Mo$_2$Ge (P$\bar{3}$1m, #162)
functional: MS-PBEl
remark: doubtful: it relaxed to a cell whose proportions differ from the given one's by over 8%
V/N: 18.3 A^3/atom

W$_3$Si$_4$ (I4/mmm, #139)
functional: HISS
V/N: 13.5 A^3/atom

AgInTe$_2$O$_8$ (C2/m, #12), +1.5% isotropic strain within the (001) plane
functional: r²SCAN
V/N: 16.2 A^3/atom

NbMoAl10 (P312)
functional: r²SCAN
V/N: 15.6 A^3/atom

bismuthinite (Bi2S3) (Pnma)
functional: rVV10
V/N: 26.0 A^3/atom
measured: volume 24.91 Å³/atom (diffraction)

CdN6 (C2), -1.2% uniaxial strain along [100]
functional: r²SCAN+SOC
V/N: 14.2 A^3/atom

BaHfSb$_2$ (R$\bar{3}$m, #166)
functional: PET-OMat-S (machine-learned potential)
V/N: 32.6 A^3/atom

TiSe$_2$ (P2$_1$/c, #14)
functional: GFN1-xTB (tight binding)
V/N: 19.6 A^3/atom
measured: TiSe2 (P-3m1): volume 21.80 Å³/atom (diffraction)

delta-YH$_2$ (Fm$\bar{3}$m, #225)
functional: MACE-MPA-0 (machine-learned potential)
V/N: 11.9 A^3/atom
measured: volume 11.71 Å³/atom (diffraction)

MgVGe (P4/nmm, #129), at p = 4 GPa
functional: PET-MAD-S 1.6 (machine-learned potential)
V/N: 16.2 A^3/atom

WRu$_2$Co (P4/mmm, #123)
functional: DFT-LDA
V/N: 12.8 A^3/atom

BP (Fm$\bar{3}$m, #225)
functional: rSCAN
V/N: 10.0 A^3/atom
measured: BP (F-43m): volume 11.68 Å³/atom (diffraction)

HfV$_3$P$_2$ (I4mm, #107), -0.75% isotropic strain within the (110) plane
functional: HISS
V/N: 13.5 A^3/atom

Sc$_4$PdNi$_2$Cu (R$\bar{3}$m, #166), +1% isotropic strain within the (10$\bar{1}$0) plane
functional: r²SCAN+rVV10
V/N: 16.5 A^3/atom

Ba2Cu (I4/mmm)
functional: r²SCAN
V/N: 40.3 A^3/atom

CsBiF$_4$ (P4/mmm, #123)
functional: HSE
V/N: 19.0 A^3/atom